First-principles data

* indium monotelluride (P-6m2), 1.5 GPa: HSE06@PBE theoretical direct band gap 0.868 eV; vs measured: InTe (I4/mcm) at ambient pressure: band gap 0.22 eV (polycrystal, optical absorption)